Within DFT-PBEsol, ZrPtGa in P6₃/mmc, hexagonal ([112̄0] axis strained uniaxially by -0.75%) (remark: without LO-TO splitting) is found to have a highest phonon wavenumber at q = 0 (without LO–TO splitting) of 256 cm-1.
Within DFT-HSE06, ZrNb₂Si₂C₅ in P3m1, trigonal (remark: without LO-TO splitting) is found to have a highest phonon wavenumber at q = 0 (without LO–TO splitting) of 793 cm-1.
Within DFT-r2SCAN, Ga₅PAsSb₃ in R3m, rhombohedral (-0.8% isotropic strain within the (101̄0) plane) (remark: without LO-TO splitting) is found to have a highest phonon wavenumber at q = 0 (without LO–TO splitting) of 351 cm-1.
InSbSSe₂ in P3m1, trigonal was studied in HSE06+D3(BJ) (remark: without LO-TO splitting), where its highest phonon wavenumber at q = 0 (without LO–TO splitting) equals 245 cm-1.
Within rVV10, C₂ClNO in P1̄, triclinic (at p = 1.5 GPa) (remark: without LO-TO splitting) is found to have a highest phonon wavenumber at q = 0 (without LO–TO splitting) of 2226 cm-1.
Within DFT-PBEsol, AlLaPtAu in R3m, rhombohedral (remark: without LO-TO splitting) is found to have a highest phonon wavenumber at q = 0 (without LO–TO splitting) of 298 cm-1.
Ba2WO5 in Pnma (+1% uniaxial strain along [001]) was studied in DFT-r2SCAN (remark: without LO-TO splitting), where its highest phonon wavenumber at q = 0 (without LO–TO splitting) equals 841 cm-1.
Cu₂CdGeTe₄ in I4̄2m, tetragonal ([001] axis strained uniaxially by +0.8%) was studied in DFT-r2SCAN (remark: without LO-TO splitting), where its highest phonon wavenumber at q = 0 (without LO–TO splitting) equals 222 cm-1.
Mn₂OSe in P3m1, trigonal (at p = 1 GPa) was studied in DFT-r2SCAN (remark: without LO-TO splitting), where its highest phonon wavenumber at q = 0 (without LO–TO splitting) equals 455 cm-1.
Within DFT-HSE06, Sc₂CdSi₂ in P4/mbm, tetragonal (remark: without LO-TO splitting) is found to have a highest phonon wavenumber at q = 0 (without LO–TO splitting) of 458 cm-1.
Within DFT-PBEsol, CaPdAg₄ in F4̄3m, cubic (remark: without LO-TO splitting) is found to have a highest phonon wavenumber at q = 0 (without LO–TO splitting) of 269 cm-1.
Within DFT-PBEsol, tetragonal barium titanium oxide ((110) plane strained biaxially by -2.4%, remaining dimensions unchanged) (remark: without LO-TO splitting) is found to have a highest phonon wavenumber at q = 0 (without LO–TO splitting) of 511 cm-1. In experiments on unstrained BaTiO3 (P4mm), the highest zone-centre phonon is 515 cm⁻¹ (single crystal, Raman).
CaTc₂O₈ in P3̄m1, trigonal was studied in HSE06+D3 (remark: doubtful: it relaxed to a cell whose proportions differ from the given one's by over 8%; without LO-TO splitting), where its highest phonon wavenumber at q = 0 (without LO–TO splitting) equals 1014 cm-1.
Within DFT-r2SCAN, RbLiHgF₆ in P312, trigonal (at the lattice parameters of KLiHgF₆) (remark: without LO-TO splitting) is found to have a highest phonon wavenumber at q = 0 (without LO–TO splitting) of 474 cm-1.
CaRuCoAs₂ in I4̄m2, tetragonal was studied in DFT-PBEsol (remark: without LO-TO splitting), where its highest phonon wavenumber at q = 0 (without LO–TO splitting) equals 302 cm-1.
Al2SbAs in P4/mmm was studied in DFT-r2SCAN (remark: doubtful: the k-mesh, or the interpolation on it, may be too coarse; without LO-TO splitting), where its highest phonon wavenumber at q = 0 (without LO–TO splitting) equals 274 cm-1.